First-principles data

NaLiZn2As2 (I-42d) by r2SCAN meta-GGA → density 4.57 g/cm3, energy relative to competing phases 85 meV/atom, cohesive energy (E_coh) 2.39 eV atom⁻¹
Sc2PtGe6(041) surface (Cmmm, #65) by r2SCAN meta-GGA → E_surf 0.97 J/m²
Ta3W8N18 (Amm2), (320) surface by DFT (PBEsol) → E_surf 2.47 J/m²
MnCo6B3 (P63mc) by r2SCAN meta-GGA → formation energy from the elements -0.16 eV atom⁻¹
Sn2W8Se13S16 (P-1, #2) by r2SCAN+rVV10 → shear modulus 17 GPa, Young's modulus 45 GPa
Ni5Ir10Au3(001) surface (P4/mmm, #123) by r2SCAN meta-GGA → H adsorption energy (r2SCAN) 0.08 eV, O adsorption energy (r2SCAN) 2.90 eV, r2SCAN-calculated ΔΔE_ads(H − O) -2.81 eV
MnNi (P4/nmm, #129) by r2SCAN meta-GGA → formation energy from the elements -0.16 eV atom⁻¹
ZrTaIr2SnSb(113) surface (P-4m2, #115) by r2SCAN meta-GGA → E_surf 2.08 J/m²
InClF2 (Imma, #74) by G₀W₀@r2SCAN (with r2SCAN's spin-orbit coupling added) → calculated direct bandgap Eg,dir (G0W0 with SOC) 4.78 eV, calculated direct QP gap minus fundamental QP gap (G_0W_0, SOC included) 0.04 eV
NiRh8 (I4/mmm, #139) by r2SCAN meta-GGA → net magnetization 0.00 μB/atom
Sc2GaAlTe6 (Pmn2_1, #31), interstitial H atom by r2SCAN, against HSE06's band edges → formation energy of H_i⁺ at the VBM 1.28 eV
NaAgCl2 (R-3m), (10-14) surface by r2SCAN meta-GGA → E_surf 0.20 J/m²
NaCuSnTeSe(001) surface (Pnma, #62) by r2SCAN meta-GGA → E_surf 0.20 J/m²
Cu3Au-type Pd3Pb by r2SCAN meta-GGA → formation energy from the elements -0.32 eV atom⁻¹ [experiment: formation enthalpy = -118 kJ/mol (give or take 0.032, by direct synthesis calorimetry)]
Ti3PtC2 (P6_3/mmc, #194) by DFT (PBEsol) → net magnetization 0.00 μB/atom
ZnB12C2 (Imma, #74) by r2SCAN meta-GGA → average volume per atom 7.2 A^3/atom
AgInGeS4(001) surface (I-4, #82) by r2SCAN meta-GGA (remark: may be polar) → E_surf 0.55 J/m²
KSbO3-type KBiO3 by BEEF-vdW → net magnetization 0.00 μB/atom
K4LiMg2GaAs4 (I-42m, #121) by r2SCAN meta-GGA → optical dielectric constant calculated with r2SCAN 6.18
HfCu6Zn2Al2Si2(101) surface (Immm, #71) by r2SCAN meta-GGA (remark: on the HfCu2Al2 side of (101), with the saddle 0.38 eV below the gas) → NH3 dissociation barrier starting from the gas-phase molecule at the r2SCAN level 0.00 eV
Na2AlWO5F (Imma, #74) by HSE06 hybrid DFT → calculated band-gap energy 3.95 eV
HfO2 (Pbcn), (120) surface by r2SCAN meta-GGA → E_surf 1.57 J/m²
wolframite InTaO4 by r2SCAN meta-GGA → density 8.22 g/cm3, energy relative to competing phases -59 meV/atom, cohesive energy (E_coh) 6.22 eV atom⁻¹
Ho3Ga5(130) surface (Cmcm, #63) by r2SCAN meta-GGA → work function φ 3.72 eV
Zn4B6O13 (I-43m, #217) by r2SCAN meta-GGA → density 4.27 g/cm3, energy relative to competing phases -39 meV/atom, cohesive energy (E_coh) 5.78 eV atom⁻¹
NaSrCaInO4 (P2/c, #13) by r2SCAN meta-GGA → average volume per atom 13.8 A^3/atom
Sm2(O2)(SeO3)2·2H2O(100) surface (P2_1/c, #14) by r2SCAN+rVV10 → E_surf 0.51 J/m²
TlNbF6 (R-3, #148) by HSE06 hybrid DFT → calculated smallest direct gap 4.98 eV
half-Heusler ScRhTe(110) surface by the study of adsorption in HSE06+D4 (starting from r2SCAN+rVV10's structures) (remark: at this coverage) → ΔE_ads of H (HSE06-D4) -0.44 eV
ScHfCuAl3 (R-3m, #166) by r2SCAN meta-GGA → square root of the Fermi-surface average of v_F² 3.71 10⁵ m/s, ħω_p,a 3.54 eV, plasma frequency along the b axis 3.54 eV, plasma energy along the c direction 3.40 eV
CsSr2GdSn12O16 (P3, #143) by r2SCAN meta-GGA → formation energy from the elements -1.77 eV atom⁻¹
KCuHfSe3 (P2_1/m, #11) by HSE06 hybrid DFT → average volume per atom 25.3 A^3/atom